Simulation summary

CdMnSe2 (Cm); HSE06; calculated maximum bandgap in the neighbourhood of the Fermi energy 2.084 eV; calculated energy separation between the highest filled and lowest empty states 2.084 eV; maximum atom-resolved spin moment 4.397 μ_B
ordered In0.5GaAl0.5O3 (Cm), point defect Va_O (q = 0) (next to 2 Ga and 1 In), calculated in a cell of 30 atoms; PBE0@PBE; calculated maximum bandgap in the neighbourhood of the Fermi energy 3.582 eV; calculated energy separation between the highest filled and lowest empty states 3.582 eV
Zr3Ge3N8 (R3); HSE06; calculated maximum bandgap in the neighbourhood of the Fermi energy 2.372 eV; calculated energy separation between the highest filled and lowest empty states 2.372 eV
α-Bi2SeO5, point defect Va_Bi (q = 0) (site 2 of 3), calculated in a cell of 32 atoms; B3LYP (remark: doubtful); calculated maximum bandgap in the neighbourhood of the Fermi energy 2.172 eV
CuI (copper monoiodide) (R3m), point defect Zn_Cu (site 4 of 4), 6.25% Zn-doped; PBE (remark: doubtful: the moment doesn't fit the electron count, so bands are partly filled on this k-mesh); calculated maximum bandgap in the neighbourhood of the Fermi energy 0.781 eV; calculated energy separation between the highest filled and lowest empty states 0.000 eV [observed: undoped CuI (F-43m): band gap 2.95 eV]
Al2PSb (R3m), neutral P-on-Al antisite (next to 3 P and 1 Sb), 28-atom cell; r²SCAN+D4; calculated maximum bandgap in the neighbourhood of the Fermi energy 0.687 eV; calculated energy separation between the highest filled and lowest empty states 0.687 eV
In2AlAs3 (P3m1), point defect Va_Al (q = 0), calculated in a cell of 24 atoms; r2SCAN; calculated maximum bandgap in the neighbourhood of the Fermi energy 0.632 eV; calculated energy separation between the highest filled and lowest empty states 0.000 eV
ordered LiCl0.75Br0.25 (C2/m), +3% in-plane biaxial strain, (001)-oriented (pseudocubic {311}); TPSS; calculated maximum bandgap in the neighbourhood of the Fermi energy 5.618 eV; calculated energy separation between the highest filled and lowest empty states 5.618 eV
LaTaO4 (lanthanum orthotantalate) (Cmc2_1), point defect Va_O (q = 0) (site 2 of 4), calculated in a cell of 24 atoms; PBE0@PBE; calculated maximum bandgap in the neighbourhood of the Fermi energy 3.626 eV; calculated energy separation between the highest filled and lowest empty states 2.030 eV
ordered Ge0.5Si2.5N4 (Pm), point defect Ga_Si (site 2 of 5), sublattice concentration 1/10; PBEsol (remark: doubtful: the moment doesn't fit the electron count, so bands are partly filled on this k-mesh); calculated maximum bandgap in the neighbourhood of the Fermi energy 3.848 eV; calculated energy separation between the highest filled and lowest empty states 0.000 eV
ScAlN2 (R3m), Si substituting for N (next to 3 Al and 1 Sc), 1 in 14; PBE0 (remark: doubtful); calculated maximum bandgap in the neighbourhood of the Fermi energy 2.137 eV
ZrC (P63mc), Sn substituting for Zr (site 1 of 3), 1 in 18; PBE; calculated maximum bandgap in the neighbourhood of the Fermi energy 0.682 eV; calculated energy separation between the highest filled and lowest empty states 0.682 eV